First-principles data

RhCo [P4/mmm] by WC -> computed bandgap 0.00 eV
(112̄0) BaCu₂Se₂ surface [P3̄m1], 10.4-Å-thick slab by HISS+SOC -> computed bandgap 2.18 eV [expt.: bulk BaCu2Se2 (Pnma): band gap 1.63 eV (diffuse reflectance)]